Calculated properties

crystal  symmetry  system  method  remark  result  measured
CdSnSbBi  R3m  -  PBE  -  volume 30.8 Å³ per atom  -
Cd2SeTe  R3m  +2.4% biaxial strain in the (0001) plane, other dimensions held  PBE  -  mean distance to the nearest neighbour 2.767 Å; shortest distance from Cd to its first shell of neighbours 2.705 Å; longest distance from Cd to its first shell of neighbours 2.891 Å  -
Ge2CO6  C222, No. 21  on the lattice of Si2CO6  HSE06  -  computed band gap 5.98 eV  -
GaNbTaO6  P42nm, No. 102  at 7.5 GPa  PBE  -  lattice constant a 4.672 Å; lattice constant c 9.142 Å; density 7.316 g/cm³; mean distance to the nearest neighbour 1.973 Å; mean distance from the Nb site to its 6 nearest neighbours 2.021 Å  -
rocksalt lead selenide  Fm-3m, No. 225  -  GFN1-xTB (tight binding)  -  volume 26.0 Å³ per atom  volume = 28.67 Å³/atom (298 K, diffraction)
HfSn3Se8  I-42m, No. 121  +0.75% biaxial strain in the (001) plane  PET-OMAD-S (machine-learned potential)  -  energy relative to the unstrained cell 0.935 meV/atom; mean in-plane stress, positive in tension 0.783 GPa  -
LaRu3Si2  P6/mmm, No. 191  -  PBE  doubtful: it includes the strain energy of another functional's geometry  formation energy -0.60 eV per atom  -
InGaAlN3  Cm, No. 8  -  PBEsol  doubtful  mean electronic relative permittivity 6.212; long-wavelength refractive index (mean over directions) 2.492  -